{"formula": "dicesium trisulfide", "sg": "Cmc2₁", "xc": "DFT (PBEsol)", "V/N [Å3/atom]": 33, "experimental value": "volume 34.21 Å³/atom (diffraction)"}
{"formula": "YInAl₂O₆", "sg": "R3", "xc": "DFT (PBEsol)", "V/N [Å3/atom]": 11}
{"formula": "Cd₂SeSO₈", "sg": "Pm", "xc": "MACE-MPA-0 (machine-learned potential)", "V/N [Å3/atom]": 14}
{"formula": "InGaAlN₃", "sg": "Cm", "xc": "DFT (PBE)", "V/N [Å3/atom]": 13}
{"formula": "ZnCdAl4O8", "sg": "F-43m", "xc": "DFT (PBE)", "V/N [Å3/atom]": 10}
{"formula": "Cd₄Te₃Se", "sg": "P4̄3m", "xc": "DFT (r2SCAN)", "V/N [Å3/atom]": 34}
{"formula": "CsPbBrCl2", "sg": "P4/mmm", "xc": "DFT (LDA)", "V/N [Å3/atom]": 35}
{"formula": "pyrite-type palladium diselenide", "xc": "PET-OMat-S (machine-learned potential)", "V/N [Å3/atom]": 21, "experimental value": "PdSe2 (Pbca): volume 21.20 Å³/atom (diffraction)"}
{"formula": "InAlN₂", "sg": "I4̄2d", "xc": "DFT (PBEsol)", "V/N [Å3/atom]": 13}
{"formula": "Pb₅Se₃Te₂", "sg": "C2/m", "xc": "DFT (PBEsol)", "V/N [Å3/atom]": 30}
{"formula": "germanium", "xc": "DFT (r2SCAN)", "V/N [Å3/atom]": 23, "experimental value": "volume 22.63 Å³/atom (298 K, diffraction)"}
{"formula": "PtNi₅", "sg": "Cmmm", "xc": "DFT (PBE)", "V/N [Å3/atom]": 12}
{"formula": "Bi₂Sb₂S₃Te₃", "sg": "Cm", "xc": "PBE+D3", "V/N [Å3/atom]": 29}
{"formula": "HfZrTi₂O₈", "sg": "Pmmm", "xc": "SevenNet-l3i5 (machine-learned potential)", "V/N [Å3/atom]": 12}
{"formula": "molybdenum diphosphide", "sg": "C2/m", "xc": "MACE-MPA-0 (machine-learned potential)", "V/N [Å3/atom]": 15}
{"formula": "Al₃GaTeSeS₂", "sg": "P1", "xc": "DFT (PBEsol)", "V/N [Å3/atom]": 26}
{"formula": "Nb₂VCN₂", "sg": "I4/mmm", "xc": "DFT (r2SCAN)", "V/N [Å3/atom]": 10}
{"formula": "zinc telluride", "xc": "PET-MAD-S 1.6+D3(BJ) (machine-learned potential)", "V/N [Å3/atom]": 28, "experimental value": "volume 28.22 Å³/atom (diffraction)"}
{"formula": "TiAg", "sg": "P4/nmm", "xc": "SevenNet-l3i5 (machine-learned potential)", "V/N [Å3/atom]": 18, "experimental value": "TiAg (P4/mmm): volume 17.17 Å³/atom (diffraction)"}
{"formula": "Sb₂SSeI₂", "sg": "Pmc2₁", "xc": "PBE+D3(BJ)", "V/N [Å3/atom]": 30}
{"formula": "Ca2TeSe", "sg": "P4/mmm", "xc": "DFT (PBEsol)", "V/N [Å3/atom]": 28}
{"formula": "gamma-sodium aluminum dioxide", "xc": "DFT (PBE)", "V/N [Å3/atom]": 13}
{"formula": "ZnSiO3", "sg": "C2/m", "xc": "PBE+D3(BJ)", "V/N [Å3/atom]": 10, "experimental value": "ZnSiO3 (C2/c): volume 11.05 Å³/atom (diffraction)"}
{"formula": "HfTaCN", "sg": "R3m", "xc": "SevenNet-0 (machine-learned potential)", "V/N [Å3/atom]": 12}